Compound; Symmetry; System; Theory; Volume [Å³/atom]; experimental value
Sm-123 (Sm-123); -; ε_biax = -2% in the (001) plane; PBEsol; 12.8; unstrained Ba2SmCu3O7 (Pmmm): volume = 13.57 Å³/atom (diffraction)
As2SiO5; No. 36; -; SevenNet-l3i5 (machine-learned potential); 14.2; -
Bi4PO4Br; C2/m; -; MACE-MPA-0 (machine-learned potential); 20.5; -
L21 MnNi2Al; -; -; PET-OMat-S (machine-learned potential); 12.0; -
NiPd2In; F-43m; at 2 GPa; PET-OMAD-S (machine-learned potential); 14.6; -
LaY4N5; No. 166; -; PBE; 15.5; -
CdZn2S3; No. 119; ε_biax = +1% in the (001) plane; Stillinger-Weber (force field); 21.5; -
1T-tin(IV) selenide; -; ε_biax = +2.4% in the (0001) plane; PBE+D3(BJ); 25.9; unstrained SnSe2 (P-3m1): volume = 25.64 Å³/atom (diffraction)
Ti4CoAlN2; No. 187; pressure: 3 GPa; r²SCAN; 12.1; -
Ba2RuTaO6; No. 225; +2% strain applied along the [001] axis; PET-OMat-S (machine-learned potential); 13.8; -
ordered Hf0.5Zr0.25Ti0.25N; No. 8; -; PET-MAD-S 1.6 (machine-learned potential); 11.3; -
ordered PbHf0.5Zr0.5O3; No. 123; -; PBEsol; 14.1; -
AlB3N4; No. 12; pressure: 4 GPa; PET-OMAD-S+D3(BJ) (machine-learned potential); 8.6; -
ordered Cd0.4Hg0.6Se0.4Te0.6; No. 8; -; SevenNet-l3i5 (machine-learned potential); 34.2; -
WTiNb2O8; Pm; -; PET-OMat-S (machine-learned potential); 11.9; -
ReSeO6; No. 191; -; PET-OMAD-S (machine-learned potential); 14.2; -